| Formula | Symmetry | Case | Theory | Remark | Result | lab value |
|---|---|---|---|---|---|---|
| HfZrN2 | P-6m2 | -1% biaxial strain in the (0001) plane | GGA-PBE | doubtful | mean Fermi velocity 4.797 10⁵ m/s | - |
| copper indium bromide CuInBr4 | C2/m | under an applied pressure of 2 GPa | PBE+D3(BJ) | - | longest distance from In to its first shell of neighbours 2.730 Å; change in volume -7.391 % | - |
| chromium ditelluride (CrTe2) | - | ultrathin sheet, uniaxially strained by -1.6% along a shortest lattice vector | r²SCAN | - | density of states within about 0.2 eV of the Fermi level 0.390 states/eV per atom; spin polarisation near the Fermi level 49.48 %; largest spin moment on one atom 2.983 μB | - |
| Co2FeAl | Fm-3m | - | r²SCAN | - | mean Fermi velocity 6.204 10⁵ m/s; largest spin moment on one atom 2.914 μB | CoFe0.5Al0.5 (Pm-3m): ordered moment = 2.68 μB (film, 10 nm, for Fe, 300 K, XMCD sum rules) |